Simulation summary

With WC, we obtain for ZnZrPd2 in P63/mmc a calculated band-gap energy of 0.00 eV. Calculations on Ge2Te in Cmcm with hybrid DFT (HSE06) yield a calculated band-gap energy of 0.00 eV. With DFT-PBEsol, we obtain for AgNi8In3 in R3m (in the unit cell of AgCu8In3) a calculated band-gap energy of 0.00 eV. Calculations on Zn2PbSe4 in I-42m with DFT (LDA) yield a calculated band-gap energy of 0.00 eV. In experiments on unstrained K2Ti4O9 (C2/m), the band gap is 3.54 eV (optical absorption edge). Calculations on K2Ti4O9 in C2/m (+1.2% uniaxial strain along [010]) with hybrid DFT (HSE06) yield a calculated band-gap energy of 4.88 eV. With hybrid DFT (HSE06), we obtain for Al3Ga in Pm-3m a calculated band-gap energy of 0.00 eV. As measured, BiMnO3 (monoclinic distorted perovskite, C2/c) has a band gap of 0.9 eV (powder, soft X-ray emission and absorption). Calculations on bismuth manganite in R3 with vdW-DF-C09 (remark: not the ground state) yield a calculated band-gap energy of 0.30 eV. When CsAgCdS2 (alloy, I4/mmm) is measured, the band gap is 2.42 eV (diffuse reflectance). With GW (G0W0@r2SCAN), we obtain for CsAgCdS2 in I-4m2 a calculated band-gap energy of 2.22 eV.